Simulation summary

| formula | symmetry | system | functional | volume [Å³/atom] | lab value |
|---|---|---|---|---|---|
| TiS3 | P21/m | - | HSE06+D3(BJ) | 17.4 | volume = 18.12 Å³/atom (293 K, diffraction) |
| BaBi2ZrO6 | R-3 | - | DFT-PBEsol | 17.2 | - |
| LiAgBiAsO6 | R3 | - | DFT-r2SCAN | 12.8 | - |
| ordered CdSiP0.5Sb0.5As | C2 | under uniaxial strain of -1% in the [010] direction | DFT-r2SCAN | 24.6 | - |
| S (sulfur) | Cmme | under 4 GPa | rev-vdW-DF2 | 20.6 | S (Fddd) at ambient pressure: volume = 26.15 Å³/atom (293 K, diffraction) |
| ScNi | Pm-3m | - | DFT (LDA) | 14.6 | volume = 15.94 Å³/atom (diffraction) |
| ScNi5 | F-43m | (111)-plane biaxial strain: +0.8% | PET-OMAD-S (machine-learned potential) | 12.0 | unstrained ScNi5 (P6/mmm): volume = 12.34 Å³/atom (diffraction) |
| Li2SrGeS4 | I-42m | - | DFT-PBEsol | 20.4 | volume = 20.73 Å³/atom (293 K, diffraction) |
| FrYSe2 | R-3m | - | DFT-PBEsol | 32.0 | - |
| TaZr4TiN6 | P4mm | - | DFT-PBEsol | 11.2 | - |
| CsCl-type RhIn | Pm-3m | - | r2SCAN+SOC | 16.4 | volume = 16.32 Å³/atom (diffraction) |
| BaAgAuGa2 | Imm2 | - | DFT-PBEsol | 22.5 | - |
| PdCu2 | C2/m | under 4 GPa | DFT-PBEsol | 12.2 | - |
| ordered FeSn0.5Ge0.5 | Immm | - | DFT-PBEsol | 13.2 | - |
| Lu2CCl2 | R-3m | under 4.5 GPa | optB88-vdW | 18.6 | - |
| BaScSb | P4/nmm | - | vdW-DF3-opt1 | 31.7 | - |
| ordered Mg0.5Cd0.5GeP1.5As0.5 | P1 | - | DFT-r2SCAN | 22.9 | - |
| SrNiZn2 | R3m | - | DFT-r2SCAN | 20.9 | - |
| alpha-cadmium diphosphide | - | - | DFT-PBEsol | 22.8 | volume = 23.07 Å³/atom (diffraction) |
| Sn3P4 | P-43m | - | DFT-r2SCAN | 25.3 | - |
| RbK2TeH | P4/mmm | - | MACE-MPA-0 (machine-learned potential) | 32.1 | - |
| Cr3N | P6322 | - | PET-OMat-S (machine-learned potential) | 10.1 | - |
| K2OsO2Br3Cl | Fmm2 | - | DFT-PBEsol | 25.9 | - |
| ordered Mg0.2Hg0.6Zn0.2Te | R3m | under uniaxial strain of +1.2% in the [11-20] direction | HISS | 33.3 | - |
| Ag2TiS3 | Cc | - | DFT-PBEsol | 21.7 | - |
| In2GaP2Bi | Cm | - | DFT-PBEsol | 26.9 | - |
| SrPbSe2 | P4/mmm | - | DFT (LDA) | 28.1 | - |
| NaRh3B | P6/mmm | - | DFT-r2SCAN | 13.9 | - |
| ordered Sc0.2Ga0.8N | I4/m | - | DFT-r2SCAN | 9.8 | - |
| ZrS3 (zirconium trisulfide) | P21/m | (001)-plane biaxial strain: -3.6% | r2SCAN+D3(BJ) | 19.7 | - |
| InGa3N3As | Cm | - | r2SCAN+D3(BJ) | 14.5 | - |
| ordered In0.4Al0.6P0.8Sb0.2 | Cm | - | DFT-r2SCAN | 24.0 | - |